| crystal | symmetry | system | expt. | functional | remark | result |
|---|---|---|---|---|---|---|
| CuNi2Te4 | Fd-3m | - | - | HSE06 | - | calculated band gap 0.00 eV |
| Bi3SbTe6 (10-3) | P2_1/m | - | - | r2SCAN+D4 | - | surface energy 0.21 J/m² |
| LiIn | Fd-3m | - | - | PBEsol | - | formation energy -0.30 eV per atom |
| TiRu3O8 | Immm | - | - | r2SCAN | the magnetic order is undecided | net magnetic moment 0.00 μB per atom |
| Ag2GaAlTe4 | I-4 | - | - | r2SCAN+rVV10 | - | formation energy -0.35 eV per atom |
| USb2O6 | C2/m | wavelength: 589 | - | HSE06 with independent particles, at long wavelengths | - | long-wave refractive index by independent particles on HSE06's bands 2.15; long-wave birefringence by independent particles on HSE06's bands 0.118 |
| InOF | Fddd | anion: F | - | r2SCAN | - | energy of hydrolysis to HF 0.34 eV per H₂O |
| MgSnSb2 | I-42d | - | - | HSE06 | - | calculated least direct gap 1.03 eV; calculated band gap with spin-orbit coupling 0.81 eV |
| Pb2S5 | P1 | - | - | r2SCAN+rVV10 | - | volume 24.4 Å³ per atom |
| Ta3Zn3C | Fd-3m | (111) surface | - | r2SCAN | on the Zn side of (111), O next to Ta and Zn, H to Ta | energy of H2O's fragments side by side in r2SCAN -2.89 eV |
| Y6SbS4 | C2/m | - | - | r2SCAN | - | bulk modulus 79 GPa |
| KMgAsO4 | Pna2_1 | - | - | TASK | - | calculated excess of the least direct gap over the band gap in TASK 0.00 eV |
| CuMg3O4 | Pm-3m | - | - | HSE06 | - | calculated band gap 0.87 eV |
| Li2SrRh | Pmmn | - | - | r2SCAN | - | volume 20.7 Å³ per atom |
| rutile TiO2 (110) | - | - | ionisation energy 7.67 eV (single crystal, (110) face, UPS work function plus XPS valence-band edge) | r2SCAN+U+rVV10 | - | ionization potential 7.59 eV |
| wurtzite InP | - | start: r²SCAN | InP (P63mc): band gap 1.42 eV (nanostructure, 300 K, photoluminescence) | G0W0 from r2SCAN | - | least direct gap by G0W0 from r2SCAN 1.71 eV; excess of the least direct gap over the band gap by G0W0 from r2SCAN 0.00 eV |
| RbY3Pt8 | R3m | - | - | r2SCAN | - | volume 19.1 Å³ per atom |
| Ti4Ni4Ge7 (301) | I4/mmm | NM calculation | - | r2SCAN | - | surface energy 1.51 J/m² |
| CdRh2O4 | Fd-3m | - | - | PBEsol | - | bulk modulus 186 GPa |
| Sr3Al2As4 | C2/c | - | - | an estimate of Ce³⁺'s light (r2SCAN+U ΔSCF and a learned potential's force constants) | - | estimated Stokes shift of Ce³⁺ 0.15 eV; estimated width of each of Ce³⁺'s two emission bands at 300 K 148 meV |
| HfVIr (211) | Imma | - | - | r2SCAN | - | work function 4.22 eV |
| Ba8Nb15AsO48 | Cm | - | - | r2SCANh | - | net magnetic moment 0.00 μB per atom |
| Zr2Al3C4 (0001) | P6_3/mmc | - | - | the study of adsorption in HSE06+D4 (starting from r2SCAN's structures) | - | adsorption energy of O by HSE06+D4 -1.00 eV |
| Ti5MnCo6 | Cmmm | - | - | r2SCAN | - | density 6.85 g/cm³; energy above competing phases 3 meV/atom; cohesive energy 4.99 eV/atom; states at Fermi level 0.46 per eV per atom |
| Co2ZrAl | Fm-3m | - | saturation moment per atom 0.15 μB (L2_1) | r2SCAN | - | largest atomic moment 1.26 μB; magnetisation 0.00 T; size of the spin polarisation at Fermi level 0.00 %; lead of parallel spins over the best other order -52 meV per magnetic atom |
| Pd5Se4 (10-2) | P2_1/c | - | - | RPBE | - | adsorption energy of H by RPBE 0.10 eV; adsorption energy of S by RPBE 0.03 eV; adsorption energy of H less that of S by RPBE 0.07 eV |
| Cu3VTe2Se2 | Cmm2 | - | - | HSE06 | - | calculated band gap 1.20 eV |
| CuSi2P3 | Cc | - | - | r2SCAN | - | formation energy -0.28 eV per atom |
| ZnGeAsP | I2_12_12_1 | - | - | HSE06 | - | calculated band gap 1.63 eV |
| trirutile MgTa2O6 | - | - | refractive index 2.18 (along c, direct focusing in a polarizing microscope) | HSE06, of the electrons alone, at long wavelengths | - | birefringence 0.090; refractive index 2.087 |
| Ge4S9 | Pca2_1 | - | - | r2SCAN+rVV10 | - | volume 25.8 Å³ per atom |
| BaHf(PO4)2 | C2/m | - | - | r2SCAN+U ΔSCF, scaled to measurement | - | estimated energy of Ce³⁺'s lowest 4f-5d absorption 4.21 eV |